Simulation summary

Task: estimate the LDA (VWN) result for La1 O6 Ru1 Sr2 (space group R-3, No. 148).
Answer: magnetic moment 0.30 μB per atom

Q: What does BLYP give for Co1 Ir2 Ru2 (space group R3m, No. 160)?
A: The magnetic moment is 0.26 μB per atom.

Task: estimate the vdW-DF-C09 result for MnBr2 (space group C2/m).
Answer: magnetic moment 0.00 μB per atom

Q: What does WC give for CoNi (space group P4/mmm)?
A: The magnetic moment is 1.11 μB per atom.
Experimentally, CoNi (Fm-3m) has a saturation moment per atom of 1.2 μB (extrapolated to 0 K and infinite field, magnetic induction).

Task: estimate the PBE result for a sheet of NiO (-0.75% biaxial strain in its plane).
Answer: magnetic moment 0.52 μB per atom

Q: What does PBEsol give for Co1 Ni1 Pd1 Ru1 (space group Pmmm, No. 47) (+3% biaxial (001) strain at constant perpendicular cell length)?
A: The magnetic moment is 1.14 μB per atom.

Task: estimate the WC result for Co3 Fe3 Pt2 (space group Pmmm, No. 47).
Answer: magnetic moment 1.70 μB per atom

Task: estimate the AM05 result for full-Heusler MnRh2Ge.
Answer: magnetic moment 1.16 μB per atom
Experiment gives MnRh2Ge (Fm-3m) a net moment of 1.16 μB/atom.

Task: estimate the SCAN result for bcc iron (space group Im-3m, No. 229) (+0.75% strain applied along the [110] axis).
Answer: magnetic moment 2.54 μB per atom
Experiment gives unstrained Fe (Im-3m) a saturation moment per atom of 2.22 μB (magnetization).

Q: What does MS2 give for Ba2NiWO6 (space group Fm-3m)?
A: The magnetic moment is 0.20 μB per atom.

Task: estimate the r2SCAN result for Nb1 O4 V1 (space group P2_1/c, No. 14) (FM state).
Answer: magnetic moment 0.33 μB per atom

Q: What does PBEsol give for Fe2 Ni1 Pt1 (space group Pmmm, No. 47) (+4.5% biaxial (010) strain at constant perpendicular cell length)?
A: The magnetic moment is 1.70 μB per atom.

Q: What does PBE give for CrCoBr4 (space group Cmmm) (at 6 GPa)?
A: The magnetic moment is 0.17 μB per atom.

Task: estimate the SCAN result for cubic perovskite strontium cobaltite (biaxially strained by -2.4% in the (001) plane).
Answer: magnetic moment 0.53 μB per atom
When unstrained SrCoO3 (cubic perovskite, Pm-3m) is measured, the saturation moment per atom is 0.5 μB.

Q: What does AM05+U give for Dy1 Ni2 Si2 (space group I4/mmm, No. 139) (remark: doubtful: the cells may be in different spin or electronic states, so their differences needn't come from the stated change)?
A: The magnetic moment is 1.03 μB per atom.

Q: What does r2SCAN give for Cr1 O4 Sc1 Sr1 (space group Pnma, No. 62)?
A: The magnetic moment is 0.00 μB per atom.